ZrNbSi2 in Pmmm was studied in PET-OMAD-S (machine-learned potential), where its volume equals 16.5 Å³ per atom.
When TiPbO3 (P4mm) is measured, the volume is 12.67 Å³/atom (158 K, diffraction). cubic perovskite TiPbO3 (starting symmetry: Pmmm) was studied in DFT (PBE), where its volume equals 12.5 Å³ per atom.
Mn4NiGe in P4/mcc was studied in DFT (PBE), where its net magnetic moment equals 0.00 μB per atom.
Within WC, Ca2LaTaN4 in I-4m2 (at 6 GPa) is found to have a volume of 13.6 Å³ per atom.
ZnHg2SSe2 in Cm, monoclinic was studied in DFT (PBE), where its formation energy equals -0.35 eV per atom.
Within PW91+U, ordered W0.75Mo0.25O3 in P4, tetragonal (-1% (001) biaxial strain) (remark: doubtful) is found to have a hole mass (harmonic mean over directions) of 6.223 m_e.
Within optB86b-vdW, FeCo3 in Pmm2 (-1% biaxial strain in the (010) plane) is found to have a net magnetic moment of 1.79 μB per atom.
Measurements on AlTa (phase not stated) find a formation enthalpy of -19.2 kcal/mol (298 K). AlTa in Cmmm, orthorhombic was studied in DFT (PBEsol), where its formation energy equals -0.23 eV per atom.
Within DFT (PBE), ZrHfGe2Si2 in C2, monoclinic is found to have a calculated band gap of 0.00 eV.
argutite (GeO2) (+0.5% (001) biaxial strain) was studied in DFT (PBE), where its hole mass (harmonic mean over directions) equals 1.314 m_e.
WAs in P63mc, hexagonal was studied in DFT (PBE) (remark: doubtful: it includes the strain energy of another functional's geometry), where its formation energy equals 0.46 eV per atom.
VTiBa2S6 in P-3m1, trigonal was studied in PW91, where its calculated band gap equals 0.00 eV.
Within GFN1-xTB (tight binding), NbTi9 in P-6m2, hexagonal (uniaxial [0001] strain of +3%) is found to have a volume of 17.4 Å³ per atom.
Within DFT (PBEsol), BiAgO2 in P4mm, tetragonal (remark: without LO-TO splitting) is found to have a highest zone-center phonon frequency of 373 cm⁻¹.
Within DFT (PBE), TiSiC2 in P3m1, trigonal (remark: doubtful) is found to have a static dielectric constant of 23.0.
Within HSE06@PBE, spinel Al2CdO4 in Fd-3m, cubic (uniaxial [001] strain of +0.8%) is found to have a calculated band gap of 4.39 eV.